Computed values

Task: estimate the SevenNet-l3i5 (machine-learned potential) result for AlBiO3 in R3m, No. 160.
Answer: volume 11.5 Å³/atom

Q: What does DFT-PBE give for MgSe (magnesium selenide) in P6_3mc, No. 186?
A: The volume is 26.9 Å³/atom.

Measurements on GaAs (F-43m) find a volume of 22.59 Å³/atom (diffraction).
Q: What does DFT-PBE give for GaAs (gallium monoarsenide) in P6_3/mmc, No. 194?
A: The volume is 19.9 Å³/atom.

Q: What does PBE+U give for FeNa2O8Se2 in C2/c, No. 15?
A: The net moment is 0.00 μB/atom.

Task: estimate the MACE-MPA-0 (machine-learned potential) result for KO3RbSn2 in R-3m, No. 166.
Answer: volume 24.5 Å³/atom

Q: What does PBE+U give for Al2Gd5Ru3 in I2_13, No. 199?
A: The net moment is 3.60 μB/atom.

Q: What does DFT-PBEsol give for Cd2HgTe3 in I-4m2, No. 119?
A: The elastic constant C44 is 19.75 GPa, the Poisson's ratio (Hill average) is 0.348, the longitudinal speed of sound in a polycrystal is 3.044 km/s, the transverse speed of sound in a polycrystal is 1.468 km/s and the elastic Debye temperature is 151.1 K.

Task: estimate the DFT-PBE result for AlLa2O6Sc in P4/mmm, No. 123 (at the lattice parameters of La2FeAlO6).
Answer: mean distance to the nearest neighbour 2.025 Å and mean distance from the Sc site to its 6 nearest neighbours 1.970 Å

Task: estimate the PET-MAD-S 1.6 (machine-learned potential) result for ZrTaN2 in P-6m2 (-0.75% uniaxial strain along [11-20]).
Answer: volume 11.1 Å³/atom

Task: estimate the DFT-PBEsol result for AgCuO in Cmme, No. 67 (under uniaxial strain of +2% in the [001] direction) (remark: without LO-TO splitting).
Answer: top optical phonon 676 cm-1

Task: estimate the MS2 result for ordered Sc0.75Ga0.25N in P4/mmm, No. 123 (+1.2% shear deformation between [100] and [001]).
Answer: calculated band gap 0.56 eV

Q: What does DFT-PBE give for BiLi2NbO6 in R-3, No. 148?
A: The mean electron mass is 0.74 m_e.

Task: estimate the DFT-PBEsol result for AsGa3PSb in P3m1, No. 156.
Answer: lattice constant a 4.057 Å, lattice constant c 9.965 Å, density 5.105 g/cm³, mean distance to the nearest neighbour 2.434 Å, shortest distance from Ga to its first shell of neighbours 2.363 Å and longest distance from Ga to its first shell of neighbours 2.643 Å

Q: What does PET-OMat-S (machine-learned potential) give for ordered Ga0.5Al0.5Sb in R3m, No. 160?
A: The volume is 30.1 Å³/atom.

Task: estimate the PBE+D3(BJ) result for ReS4W in P-6m2, No. 187.
Answer: volume 17.2 Å³/atom

Task: estimate the MACE-MPA-0 (machine-learned potential) result for TaVMo in P3m1.
Answer: elastic constant C44 95.25 GPa, Poisson's ratio (Hill average) 0.383, longitudinal speed of sound in a polycrystal 5.319 km/s, transverse speed of sound in a polycrystal 2.319 km/s and elastic Debye temperature 310.4 K

Q: What does HSE06@PBE give for ordered Cd0.25Zn0.75Se0.5Te0.5 in Pm, No. 6 (+1.2% isotropic strain within the (001) plane)?
A: The calculated smallest direct gap is 1.409 eV.

Task: estimate the DFT-PBEsol result for AuCu3Sn4 in Pmma, No. 51 (+1% isotropic strain within the (001) plane).
Answer: volume 19.7 Å³/atom

Q: What does DFT-PBE give for Ga2PtZr6 in P-62m, No. 189?
A: The energy of formation is -0.56 eV/atom.

Task: estimate the DFT (LDA) result for W3GeSi5 in Imm2 (remark: doubtful).
Answer: density of states within about 0.2 eV of the Fermi level 0.116 states/eV per atom

Q: What does DFT-r2SCAN give for ordered Si0.5Ge0.5 in P-6m2, No. 187?
A: The shear modulus (Hill average) is 60.22 GPa, the Young's modulus (Hill average) is 146.0 GPa, the elastic constant C11 is 173.7 GPa, the elastic constant C12 is 49.71 GPa and the elastic constant C13 is 28.34 GPa.

Task: estimate the mBJ result for ordered ZnSi0.5Ge0.5P2 in Pc, No. 7 (+1.2% isotropic strain within the (010) plane).
Answer: calculated band gap 1.73 eV

Q: What does DFT-PBE give for NbO8V3 in Cmmm, No. 65 (+2.25% shear deformation between [001] and [010])?
A: The density of states within about 0.4 eV of the Fermi level is 0.437 states/eV per atom, the spin polarisation near the Fermi level is 84.64 % and the largest spin moment on one atom is 1.281 μB.

Q: What does RPBE give for zinc blende tin monocarbide in F-43m, No. 216?
A: The volume is 17.1 Å³/atom.